{"formula": "DyIBr", "sg": "P21/m", "xc": "TM", "electronic density of states near the Fermi level (within about 0.2 eV) [states/eV per atom]": 2.317, "spin polarization ratio near the Fermi energy [%]": -82.04, "maximum local spin moment [μB]": 4.082}
{"formula": "C20H17N3O3", "sg": "P1", "case": "at 2 GPa", "xc": "MACE-MPA-0+D3(BJ) (machine-learned potential)", "cell volume per atom [Å³/atom]": 9.1, "measured": "C20H17N3O3 (P1) at ambient pressure: volume 10.45 Å³/atom (293 K, diffraction)"}
{"formula": "Y4AuHg", "sg": "P4/mmm", "case": "constrained to the Y4AuZn lattice", "xc": "PBEsol", "elastic stiffness constant C33 [GPa]": 66.86, "elastic stiffness constant C44 [GPa]": 34.46, "Poisson's ratio from the Hill-averaged bulk and shear moduli": 0.352, "longitudinal wave velocity of the polycrystalline aggregate [km s⁻¹]": 3.382, "isotropic aggregate VS [km s⁻¹]": 1.615, "elastic-constant Debye temperature TD [K]": 184.0}
{"formula": "Y2AlSi", "sg": "Amm2", "xc": "r²SCAN", "theoretical density [g cm⁻³]": 4.121, "average distance from each atom to its closest neighbor [Å]": 2.792, "lattice parameter along the a axis [Å]": 3.983, "unit-cell parameter b [Å]": 4.347, "lattice parameter c [Å]": 10.84, "avg. NN distance at the Al site (2 neighbors) [Å]": 2.545}
{"formula": "HfGeN2O", "sg": "I4mm", "xc": "SevenNet-0+D3(BJ) (machine-learned potential)", "formation enthalpy [eV per atom]": -1.33}
{"formula": "c-Hf3N4", "case": "-2.4% [111] uniaxial strain", "xc": "HSE06", "theoretical direct band gap [eV]": 1.954, "harmonic average of the effective mass of holes over crystal directions [m0]": 0.524, "elastic strain energy [meV per atom]": 6.438, "uniaxial stress σ (positive in tension) [GPa]": -8.117, "measured": "unstrained Hf3N4 (cubic (c-Hf3N4), I-43d): band gap 1.8 eV"}
{"formula": "TaCo4Au", "sg": "F-43m", "xc": "EAM (force field)", "Voigt–Reuss–Hill shear modulus [GPa]": 63.47, "Young's modulus (Voigt–Reuss–Hill average) [GPa]": 171.0, "elastic stiffness constant C11 [GPa]": 251.6, "elastic stiffness constant C12 [GPa]": 154.3, "elastic stiffness constant C44 [GPa]": 75.84, "Poisson's ratio from the Hill-averaged bulk and shear moduli": 0.347}
{"formula": "Y3Co2Sn3", "sg": "C2/m", "xc": "OFR2", "electronic density of states near the Fermi level (within about 0.2 eV) [states/eV per atom]": 0.633}
{"formula": "LaRuMnSi2", "sg": "F222", "xc": "HSE06", "net spin moment [μB per atom]": 0.69}
{"formula": "NbVBr6", "sg": "Fm-3m", "xc": "PBEsol", "electronic density of states near the Fermi level (within about 0.2 eV) [states/eV per atom]": 0.646, "spin polarization ratio near the Fermi energy [%]": -33.54, "maximum local spin moment [μB]": 2.274}
{"formula": "Ti3Pt4", "sg": "I4/mmm", "xc": "PET-OMat-S (machine-learned potential)", "remark": "without LO-TO splitting", "highest phonon wavenumber at q = 0 (without LO–TO splitting) [cm⁻¹]": 261}
{"formula": "Co4Au5", "sg": "I4/mmm", "case": "(001)-layered antiferromagnetic order", "xc": "LDA", "electronic density of states near the Fermi level (within about 0.4 eV) [states/eV per atom]": 1.397, "maximum local spin moment [μB]": 1.527}
{"formula": "Lu3ScGe4", "sg": "Cm", "case": "biaxially strained by -1% in the (010) plane", "xc": "r²SCAN", "cell volume per atom [Å³/atom]": 20.2}
{"formula": "VGaF3", "sg": "Pm-3m", "case": "+2% biaxial strain parallel to (001), zero out-of-plane strain", "xc": "r2SCAN0", "maximum local spin moment [μB]": 2.442, "elastic strain energy [meV per atom]": 6.827, "mean biaxial stress (tension positive) [GPa]": 3.701}
{"formula": "GeSi4", "sg": "I41/amd", "xc": "PET-MAD-S 1.6 (machine-learned potential)", "elastic stiffness constant C44 [GPa]": 65.46, "Poisson's ratio from the Hill-averaged bulk and shear moduli": 0.239, "Vickers hardness (empirical model) [GPa]": 8.010, "longitudinal wave velocity of the polycrystalline aggregate [km s⁻¹]": 7.209, "isotropic aggregate VS [km s⁻¹]": 4.222, "elastic-constant Debye temperature TD [K]": 508.0, "measured": "Si0.8Ge0.2 (alloy, Fd-3m): Poisson's ratio 0.235 (polycrystal, n-type, ball milled and hot pressed), nanoindentation hardness 13.7 GPa (polycrystal, n-type, spark plasma sintered)"}
{"formula": "C3H9Br2ISe", "sg": "C2/c", "xc": "BEEF-vdW", "remark": "doubtful: it includes the strain energy of another functional's geometry", "formation enthalpy [eV per atom]": -0.22}
{"formula": "C9H5N", "sg": "P-1", "xc": "r2SCAN+D3(BJ)", "cell volume per atom [Å³/atom]": 10.8, "measured": "volume 11.57 Å³/atom (173 K, diffraction)"}
{"formula": "In6GaP2Sb5", "sg": "R3m", "case": "at 1.5 gigapascals", "xc": "HSE06", "theoretical energy band gap [eV]": 0.00}
{"formula": "CoSn4", "sg": "P4/nbm", "xc": "r²SCAN", "theoretical energy band gap [eV]": 0.00}
{"formula": "Cs2Ag3I2Br3", "sg": "C2/m", "xc": "r²SCAN", "cell volume per atom [Å³/atom]": 36.0}
{"formula": "Nb4MoGe3", "sg": "I4/mcm", "xc": "PET-MAD-S 1.6 (machine-learned potential)", "Voigt–Reuss–Hill shear modulus [GPa]": 93.94, "Young's modulus (Voigt–Reuss–Hill average) [GPa]": 238.7, "elastic stiffness constant C11 [GPa]": 327.4, "elastic stiffness constant C12 [GPa]": 112.7, "elastic stiffness constant C13 [GPa]": 94.95, "elastic stiffness constant C33 [GPa]": 304.0}
{"formula": "HfSnPtSe6", "sg": "P3m1", "xc": "HSE06+D3(BJ)", "remark": "doubtful: it includes the strain energy of another functional's geometry", "formation enthalpy [eV per atom]": -0.80}
{"formula": "ScAl6BN8", "sg": "P3m1", "xc": "PET-OMat-S (machine-learned potential)", "min. optical phonon freq. at Γ (imag. as negative) [cm⁻¹]": 61.83}
{"formula": "N", "sg": "P21", "case": "at 4 gigapascals", "xc": "B1WC", "theoretical energy band gap [eV]": 7.94, "measured": "N2 (Pa-3): optical gap 8.5 eV (film, 6 K, VUV absorption)"}